{"formula": "Sc6Bi2PS3", "sg": "C2/m", "xc": "PBEsol", "bulk elastic modulus [GPa]": 85}
{"formula": "Cd3SSeTe", "sg": "P3m1", "xc": "PET-OMat-S (machine-learned potential)", "formation enthalpy [eV per atom]": -0.55}
{"formula": "CoNi3In4", "sg": "Im-3m", "xc": "r2SCAN", "formation enthalpy [eV per atom]": -0.06}
{"formula": "ordered Sc0.5In0.5N", "sg": "C2/m", "case": "-1.2% uniaxial strain along [001]", "xc": "PBEsol", "V/N [A^3/atom]": 11.8}
{"formula": "ZnAt2", "sg": "P42/nmc", "xc": "r2SCAN+D4+SOC", "calculated min. direct gap [eV]": 0.894}
{"formula": "AgInC4N4", "sg": "P-43m", "xc": "HSE06", "calculated min. direct gap [eV]": 5.806}
{"formula": "TiS2", "sg": "P2_1/c", "xc": "SCAN+rVV10", "V/N [A^3/atom]": 17.7, "measured": "TiS2 (C2/m): volume 39.12 Å³/atom (diffraction)"}
{"formula": "NaCaLuH6", "sg": "P-6", "case": "-1.5% biaxial strain in the (0001) plane, other dimensions held", "xc": "HSE06", "calculated min. direct gap [eV]": 4.808}
{"formula": "Mg4Au3Ga", "sg": "P4/mmm", "xc": "HSE06", "calculated E_gap [eV]": 0.00}
{"formula": "HgSnSe", "sg": "P3m1", "xc": "HSE06", "Debye temperature from elastic constants [K]": 94.50}
{"formula": "AlLaNi2As2", "sg": "P-3m1", "xc": "SevenNet-0 (machine-learned potential)", "remark": "doubtful: the cell is unstable against strain in DFT", "bulk elastic modulus [GPa]": 99}
{"formula": "AcCuTeO6", "sg": "P312", "xc": "r2SCAN+rVV10", "V/N [A^3/atom]": 13.8}